Simulation summary

Measurements on unstrained Sc2O3 (Ia-3) find a volume of 11.80 Å³/atom (diffraction). When scandia (Sc2O3) (R3m, no. 160) (uniaxial [11-20] strain of -1.2%) is calculated with DFT (PBEsol), the volume is 12.0 Å^3/atom.
Experiment gives InP (F-43m) a bulk modulus of 72.47 GPa. When wurtzite indium phosphide (P63mc, no. 186) is calculated with GFN1-xTB (tight binding), the B0 is 68 GPa.